Calculated properties

1. BY2 [No. 166]: r²SCAN volume 26.6 Å³ per atom
2. B2 AlRu, +0.8% axial strain in the [110] direction: SevenNet-l3i5 (machine-learned potential) volume 13.6 Å³ per atom [experiment: unstrained AlRu (Pm-3m): volume 13.39 Å³/atom (diffraction)]